DFT results

Q: What does DFT (PBE) give for D022 Al3V [I4/mmm]?
A: The density of states within about 0.4 eV of the Fermi level is 0.294 states/eV per atom.

When B2Y (P6/mmm) is measured, the volume is 12.12 Å³/atom (diffraction).
Task: estimate the DFT (r2SCAN) result for AlB2-type B2Y.
Answer: volume 12.1 Å³/atom